rev-vdW-DF2 predicts that WZrS3Se (space group P3m1, no. 156) (pressure: 4 GPa) has a volume of 19 Å³ per atom.

GGA-PBE gives Sc4Mn2Pb5 (space group Ibam, no. 72) a volume of 23 Å³ per atom.

GGA-PBEsol gives AuSn (space group R-3m, no. 166) a volume of 22 Å³ per atom. As measured, AuSn (P63/mmc) has a volume of 22.35 Å³/atom (diffraction).

GGA-PBEsol gives Nb2Se5 (space group C2/m, no. 12) a volume of 28 Å³ per atom.

PET-MAD-S 1.6 (machine-learned potential) gives SnGeC2 (space group Cm, no. 8) ((001)-plane biaxial strain: +0.5%) a volume of 14 Å³ per atom.

MACE-MPA-0 (machine-learned potential) predicts that HgZn3S3Se (space group P3m1, no. 156) (+1% axial strain in the [1-100] direction) has a volume of 23 Å³ per atom.

SevenNet-l3i5 (machine-learned potential) predicts that ZrCoP (space group P-62m, no. 189) has a volume of 14 Å³ per atom.

PET-MAD-S 1.6 (machine-learned potential) predicts that CaGa5 (space group F-43m, no. 216) (pressure: 2 GPa) has a volume of 19 Å³ per atom.

PET-OMat-S (machine-learned potential) gives CdMnTe2 (space group P4/mmm, no. 123) (remark: not the ground state) a volume of 27 Å³ per atom.

GGA-PBEsol predicts that TiTa (space group Cmmm, no. 65) (-1.5% axial strain in the [100] direction) has a volume of 17 Å³ per atom.

revPBE predicts that Ru2AuGa (space group P4/mmm) has a volume of 15 Å³ per atom.

MACE-MPA-0 (machine-learned potential) gives SbGaP2 (space group P3m1) a volume of 27 Å³ per atom.

r²SCAN predicts that SnSi3Ge4 (space group Cm) (-1.5% biaxial strain in the (100) plane) has a volume of 22 Å³ per atom.

MACE-MPA-0 (machine-learned potential) predicts that WMo2 (space group P-3m1, no. 164) has a volume of 16 Å³ per atom.

PBE+D3(BJ) gives BiNbAs2Cl2 (space group P-6m2, no. 187) a volume of 22 Å³ per atom.

WC gives InAl2Sb3 (space group P3m1, no. 156) a volume of 31 Å³ per atom.

PET-MAD-S 1.6 (machine-learned potential) predicts that TaNbC2 (space group R-3m, no. 166) ((0001)-plane biaxial strain: +1.5%) has a volume of 11 Å³ per atom.

GGA-PBEsol predicts that Cs2PbS3 (space group Cmcm, no. 63) has a volume of 35 Å³ per atom.

GGA-PBEsol predicts that Cu3Mg2CdSb4 (space group P-42m, no. 111) (pressure: 4 GPa) has a volume of 23 Å³ per atom.

PBE+D3(BJ) gives WTaS4 (space group P-3m1, no. 164) a volume of 18 Å³ per atom.

rigid-ion Morse (force field) gives Sr2TiSnO6 (space group P4/mmm) (P4/mmm order with 33% unlike pairs) a volume of 13 Å³ per atom.

SevenNet-l3i5 (machine-learned potential) predicts that BaCaHf2O6 (space group P4/mmm, no. 123) has a volume of 14 Å³ per atom.

GGA-PBEsol gives hexagonal-diamond Ge (space group P63/mmc) a volume of 23 Å³ per atom. Experiment gives Ge (Fd-3m) a volume of 22.64 Å³/atom (298 K, diffraction).

PET-MAD-S 1.6 (machine-learned potential) gives Nb8C3N5 (space group Pmmm, no. 47) ((001)-plane biaxial strain: +1%) a volume of 11 Å³ per atom.

WC predicts that ScPb2TaO6 (space group Amm2, no. 38) has a volume of 14 Å³ per atom.

PBE+U gives Tl2CoGe2O6 (space group C2221, no. 20) a volume of 17 Å³ per atom.

PET-MAD-S 1.6+D3(BJ) (machine-learned potential) gives AlB2N2P (space group Cm, no. 8) (-1% axial strain in the [001] direction) a volume of 13 Å³ per atom.

LDA predicts that GePb4C5 (space group R3m) has a volume of 18 Å³ per atom.

optB88-vdW predicts that PbGe3O8 (space group Cmmm, no. 65) has a volume of 11 Å³ per atom.

LDA predicts that NbTi2MoC4 (space group Cmm2, no. 35) has a volume of 11 Å³ per atom.

LDA predicts that MgPb2SSe2 (space group P-3m1, no. 164) has a volume of 24 Å³ per atom.

PET-OMAD-S (machine-learned potential) predicts that Al8P3As5 (space group R3m, no. 160) has a volume of 22 Å³ per atom.